Computed values

LDA predicts that Ge2 S1 Se3 Sn2 [Pm, no. 6] (at 4.5 GPa) has a mean atomic volume of 21.2 Å^3/atom.
HSE06@PBE gives Na2TaNbO6 [R-3] a theoretical E_gap of 4.21 eV.
HSE06@PBE gives S1 Se1 Zn2 [R3m, no. 160] a theoretical E_gap of 2.60 eV.
SevenNet-0 (machine-learned potential) predicts that O6 Th1 Ti2 [C2/c, no. 15] has a mean atomic volume of 12.4 Å^3/atom. Experiment gives O6 Th1 Ti2 (C2/c) a volume of 12.07 Å³/atom (diffraction).
r2SCAN gives K1 O2 Y1 [P6_3/mmc, no. 194] (at 1.5 GPa) a unit-cell parameter a of 3.473 Å, a lattice parameter c of 14.11 Å, a D_calc of 3.605 g/cm3, a mean NN distance of 2.324 Å and a mean bond length between the Y site and its 6 nearest neighbours of 2.293 Å.
PBE gives Hf1 Ni1 Zn5 [P4/mmm, no. 123] a DOS within ~0.2 eV of E_F of 0.426 states/eV per atom.
PBEsol predicts that an isolated sheet of Nb1 Se2 Ta1 Te2 has an enthalpy of formation of -0.60 eV/atom.
PBEsol predicts that Ga2 K1 Na1 Te4 [I422, no. 97] (-1% uniaxial strain along [110]) has a mean transverse strain ε_trans of 0.196 %.
PBE gives Ba1 Br2 Cl1 Cs1 [P4/mmm, no. 123] an elastic modulus C33 of 40.96 GPa and an elastic modulus C44 of 2.92 GPa.
PBEsol predicts that Ir1 O5 W1 [I4mm, no. 107] has a DOS within ~0.2 eV of E_F of 0.638 states/eV per atom.
PBE predicts that CsCl-type ZrRu has a mean atomic volume of 17.5 Å^3/atom. Experimentally, it has a volume of 17.21 Å³/atom (diffraction).
PBE predicts that O4 Ta1 Ti1 [Pmn2_1, no. 31] (+1% biaxial strain in the (100) plane) has a unit-cell parameter a of 2.987 Å, a unit cell dimension b of 9.674 Å, a lattice parameter c of 4.818 Å, a D_calc of 6.984 g/cm3, a mean NN distance of 1.982 Å and a minimum distance from O to its nearest neighbors of 1.945 Å.
rVV10 predicts that Se4 Sn1 Zr1 [P-3m1, no. 164] (on the lattice of ZrSnS4) has a theoretical E_gap of 0.00 eV.
r2SCAN predicts that O5 Ti1 W1 [I4mm, no. 107] (on the lattice of HfWO5) (remark: doubtful) has an effective mass of electrons of 0.44 m0.
PBEsol predicts that Bi2 Hf1 Sb4 Sr1 [P4/mmm, no. 123] (+2% biaxial strain in the (001) plane) has a strain component in the direction normal to (001) of -2.739 %.
PBEsol gives B1 Ga1 In1 N4 Sc1 [P2/m, no. 10] a mean bond length between the B site and its 6 nearest neighbours of 2.573 Å.
LDA gives Hf1 O8 Zr3 [Pmm2, no. 25] an enthalpy of formation of -3.90 eV/atom.
PBE predicts that cubic Laves phase LuAl2 [Fd-3m] has a D_calc of 6.536 g/cm3, a mean NN distance of 2.897 Å, a unit-cell parameter a of 7.749 Å and a mean bond length between the Lu site and its 16 nearest neighbours of 3.248 Å. As measured, LuAl2 (Fd-3m) has a density of 6.552 g/cm³ (X-ray density) and a = 7.742 Å (powder XRD).
PBEsol gives BiCoO3 [R3c] (+1% biaxial strain in the (0001) plane) a mean atomic volume of 11.0 Å^3/atom.
SCAN predicts that Hf3ZrO8 [P1] (-1.5% biaxial strain in the (001) plane) has a harmonic mean of the directional hole effective masses of 2.142 m0.
vdW-DF-cx predicts that half-Heusler MnAuSb (remark: not the ground state) has a DOS within ~0.2 eV of E_F of 0.462 states/eV per atom, an average Fermi velocity of 4.291 10⁵ m/s, a DOS spin polarization near E_F of -39.32 % and a maximum local spin moment of 4.283 Bohr magnetons. Experiment gives MnAuSb (F-43m) an ordered moment of 4.2 μB (for Mn).
PBE0@PBE predicts that an isolated sheet of Ga1 In1 S2 (+1% uniaxial strain along a shortest lattice vector) has a conduction band minimum below the vacuum level of 3.88 eV.
AM05 gives CsCl-type SiRu [Pm-3m] (+1.6% biaxial strain in the (001) plane) a mean atomic volume of 12.6 Å^3/atom.
PBEsol predicts that In3Ga3P4Sb2 [P3m1] has a mean atomic volume of 25.5 Å^3/atom.
PBE gives Pb8 Se1 Te7 [C2/m, no. 12] an enthalpy of formation of -0.43 eV/atom.
LDA gives Bi1 Ga1 Ge1 Te4 [R3m, no. 160] (-2% biaxial strain in the (0001) plane) a DOS within ~0.2 eV of E_F of 0.320 states/eV per atom.
r2SCAN gives Al3 In1 N4 [Cm, no. 8] a mean atomic volume of 11.6 Å^3/atom.
PBEsol predicts that InGa2As2Sb [I-4m2] (+3.6% shear strain between [110] and [001]) has a mean NN distance of 2.529 Å, a minimum distance from Sb to its nearest neighbors of 2.609 Å and a distance from Sb to its farthest first-shell neighbor of 2.634 Å.
vdW-DF-cx gives O3 Sc1 Y1 [R32, no. 155] a mean atomic volume of 13.0 Å^3/atom.
PBE gives Ga1 P1 [R-3m, no. 166] (+2% biaxial strain in the (11-20) plane, other dimensions held) a theoretical minimum direct energy gap of 0.997 eV. In the lab, unstrained Ga1 P1 (zincblende, F-43m) shows a smallest direct gap of 2.8 eV (0 K).
PBE gives Li2PdH4 [I4/mmm] (-3% biaxial strain in the (001) plane) (remark: without LO-TO splitting) a highest Γ-point phonon frequency of 1911 cm^-1.
PBE predicts that an isolated sheet of S4 Sn1 Ta1 has a DOS within ~0.2 eV of E_F of 0.422 states/eV per atom.